DFT results

Calculations on tetragonal Co2 Fe1 Mn1 Ni4 (space group P-4m2, No. 115) with PET-OMat-S (machine-learned potential) (remark: without LO-TO splitting) yield a highest optical phonon frequency at Γ of 280 1/cm.
With GGA-PBE, we obtain for cubic Br1 K1 (space group Fm-3m, No. 225) (on the lattice of KCl) (remark: without LO-TO splitting) a highest optical phonon frequency at Γ of 141 1/cm. Experimentally, Br1 K1 (Fm-3m) has a highest zone-centre phonon of 115 cm⁻¹ (film, far-infrared transmission).
With GGA-PBEsol, we obtain for SnSiO4 (space group Pmn21) (+0.75% biaxial strain in the (100) plane) (remark: without LO-TO splitting) a highest optical phonon frequency at Γ of 845 1/cm.
Calculations on rock-salt HfN (space group Fm-3m, No. 225) (-3% uniaxial strain along [001]) with GGA-PBE (remark: without LO-TO splitting) yield a highest optical phonon frequency at Γ of 574 1/cm.
Calculations on rhombohedral Ag1 Au1 Br2 (space group R3m, No. 160) with MACE-MPA-0 (machine-learned potential) (remark: without LO-TO splitting) yield a highest optical phonon frequency at Γ of 117 1/cm.
Calculations on rhombohedral Br1 K1 O3 (space group R3m, No. 160) (+2.4% uniaxial strain along [1-100], other dimensions held) with GGA-PBE (remark: without LO-TO splitting) yield a highest optical phonon frequency at Γ of 758 1/cm.
Calculations on tetragonal Ga1 Lu1 O3 (space group I4/mcm, No. 140) with MACE-MPA-0 (machine-learned potential) (remark: without LO-TO splitting) yield a highest optical phonon frequency at Γ of 763 1/cm.
Calculations on NbAs (space group I41md) with GGA-PBEsol (remark: without LO-TO splitting) yield a highest optical phonon frequency at Γ of 262 1/cm. As measured, it has a highest zone-centre phonon of 268.2 cm⁻¹ (non-centrosymmetric body-centred tetragonal (NbAs type), single crystal, 300 K, polarized micro-Raman).
Calculations on LaYFe2O6 (space group P-3m1) with SevenNet-l3i5 (machine-learned potential) (remark: not the ground state; without LO-TO splitting) yield a highest optical phonon frequency at Γ of 706 1/cm.
With GGA-PBEsol, we obtain for Pb2GeSiO8 (space group Cmm2) (remark: without LO-TO splitting) a highest optical phonon frequency at Γ of 754 1/cm.
Calculations on trigonal Ga4 S1 Se1 Te2 (space group P3m1, No. 156) with LDA (remark: without LO-TO splitting) yield a highest optical phonon frequency at Γ of 303 1/cm.
Calculations on hexagonal Ca1 Ga2 P2 (space group P6_3/mmc, No. 194) (at 3 GPa) with WC (remark: without LO-TO splitting) yield a highest optical phonon frequency at Γ of 341 1/cm.
With GGA-PBEsol, we obtain for orthorhombic Mg1 Pb1 (space group Pmma, No. 51) (+1.5% biaxial strain in the (001) plane) (remark: without LO-TO splitting) a highest optical phonon frequency at Γ of 170 1/cm.
With revPBE, we obtain for tetragonal Al1 In1 N2 (space group P-4m2, No. 115) (on the lattice of ScInN2) (remark: without LO-TO splitting) a highest optical phonon frequency at Γ of 482 1/cm.
With r²SCAN, we obtain for hexagonal Ti (space group P6/mmm, No. 191) (at 8 GPa) (remark: without LO-TO splitting) a highest optical phonon frequency at Γ of 249 1/cm.
Calculations on Ga4TeSeS2 (space group Pm) with LDA (remark: without LO-TO splitting) yield a highest optical phonon frequency at Γ of 372 1/cm.